First-principles data

According to r2SCAN+SOC, a neutral missing N atom (site 3 of 7) in hafnium zirconium niobium nitride (HfZr₅NbN₇) (#160) (42-site supercell, all Δμ = 0 relative to the elemental phases) (remark: doubtful: it includes the strain energy of another functional's geometry) has a defect formation enthalpy ΔHf of 2.3 eV.
According to DFT-LDA, PbCl2F (I4/mmm) has an electron band mass of 0.28 m_e.
According to vdW-DF-C09, Cd₂S₂Se₃TeZn₄ (#8) has a mixing energy relative to CdZn₂STe₂ and CdZn₂SSe₂ in the P3m1 structure of 4.441 meV atom⁻¹.
According to MACE-MPA-0 (machine-learned potential), a substitutional Au impurity at the Pt site (8-fold site) in LaPt₄Ga₆ intermetallic (#187) (1/12 substitution) has an energy of substitution of 0.9 eV.
According to DFT (PBEsol), Au₅Ag₄In₂ intermetallic (#55) has an average volume per atom of 18 Å^3/atom.
At the PBEsol+DMFT level, MgVO3 (Cmcm) shows a maximum PM-phase persistent d-shell moment of 1.014 Bohr magnetons and a largest instantaneous d-shell moment m_inst of 1.586 Bohr magnetons.
According to DSH, a substitutional Sb impurity at the N site (site 3 of 3) in ordered In₀.₆Ga₀.₄N (#44) (1/15 substitution) (remark: doubtful: the run may have ended in a false, metastable or unconverged electronic or spin state) has a theoretical energy separation between the highest filled and lowest empty states of 0.000 eV.
At the HSE06 hybrid DFT level, AlNbO4 (C2/c) shows a theoretical minimum direct band gap of 4.491 eV and a hole conductivity effective mass (directional harmonic mean) of 1.054 m_e.
At the r2SCAN meta-GGA level, Cs2BaCd2S4 (C2/m) shows an average volume per atom of 33 Å^3/atom.
At the DFT (PBEsol) level, Cu substituting for Ga in wurtzite GaN (P63mc) (1 in 18) shows an a of 3.184 Å, a lattice constant c of 5.182 Å, a mean dopant-site bond length (CN = 4) of 1.974 Å and a change in average atomic volume of -0.008 %.
According to DFT (PBEsol), barium strontium sulfide (Ba₂SrS₃) (#164) has an average volume per atom of 30 Å^3/atom.
According to r2SCAN meta-GGA, a (100) film of zirconium nickel antimonide (Zr₂Ni₂Sb) (~10 Å thick, indexed on the ordered crystal's axes) has a work function φ of 3.5 eV.
At the DFT-LDA level, hafnium tantalum aluminum carbide (HfTa₂AlC₂) (#194) (remark: doubtful: it includes the strain energy of another functional's geometry) shows a ΔEf of -0.8 eV/atom.
According to DFT (PBEsol), the (001) facet of Cr₂O₆Te (#136) (slab thickness = 18.3 Å) has a maximum local spin moment of 2.119 Bohr magnetons.
According to r2SCAN meta-GGA, a neutral Cd vacancy in Ca2CdSbBi (Cmc21) (30-atom cell) has an average outward breathing displacement of the defect's nearest neighbours of -0.090 Å and a maximum host-atom displacement Δr_max of 0.353 Å.
According to r2SCAN+D3(BJ), ordered AgBr₀.₅Cl₁.₅ (#6) has a near-Fermi-level density of states (DOS, window half-width ≈ 0.2 eV) of 0.778 states/eV per atom.
According to r2SCAN meta-GGA, K₄Pd₂SeTe₃ (#8) has a Debye characteristic temperature from elastic data of 126.2 K.
At the PBEsol+D3 level, K substituting for Sr in SrLaAuSTe2 (Cmcm) (1 in 6) (remark: doubtful: it includes the strain energy of another functional's geometry) shows an energy of substitution of 2.8 eV.
At the DD-PBE0 level, a substitutional Ti impurity at the vanadium site in potassium vanadium oxide (K₃VO₈) (#121) (1/4 substitution) (remark: doubtful) shows a theoretical maximum gap around the Fermi energy of 2.711 eV.
At the MS-PBEl level, a (110) film of SrCaAuAg intermetallic (approximately 8 Å thick, with Cu on the outermost Ag sites) shows a near-Fermi-level density of states (DOS, window half-width ≈ 0.2 eV) of 0.642 states/eV per atom.
At the DFT (PBEsol) level, BiSb₃Te₆ (#11) shows a theoretical band gap of 0.2 eV. Experiment gives BiSb3Te6 (alloy, R-3m) a band gap of 0.17 eV (FTIR absorption edge).
At the r2SCAN meta-GGA level, Pd substituting for Fe in Fe2B (I4/mcm) (1 in 16) (remark: doubtful) shows an energy of substitution of 0.8 eV.
At the r2SCAN+D3(BJ)-ATM level, a substitutional Zn impurity at the Si site in NbSeSi (#129) (1/8 substitution) shows a near-Fermi-level density of states (DOS, window half-width ≈ 0.4 eV) of 0.385 states/eV per atom.
According to EAM (force field), Ti₄Co₁₆CuNi₃ intermetallic (#215) has a bulk modulus B of 156 GPa.